* ThCr2Si2-type Pd2LaAs2: PBE0 formation energy -1.1 eV/atom
* Ba4Ga4SnSe12 (P-421c): r2SCAN+rVV10, corrected for spin-orbit coupling formation energy -1.4 eV/atom
* MgCu2SiS4 (Pmn2_1, orthorhombic): LAK formation energy -0.9 eV/atom
* half-Heusler TiPtSn (F-43m): OFR2 formation energy -0.9 eV/atom
* Ca2AlNbO6 (P21/c): r2SCAN formation energy -3.3 eV/atom
* post-perovskite IrCaO3: HSE06, corrected for spin-orbit coupling formation energy -1.8 eV/atom
* Ga2Y (P6/mmm, hexagonal): rVV10 formation energy -0.6 eV/atom [experimental value: formation enthalpy -204.3 kJ/mol (powder, high-temperature direct synthesis calorimetry)]
* CoZr2 (I4/mcm, tetragonal): rev-vdW-DF2 formation energy -0.3 eV/atom [experimental value: formation enthalpy -79.3 kJ/mol (by direct synthesis calorimetry)]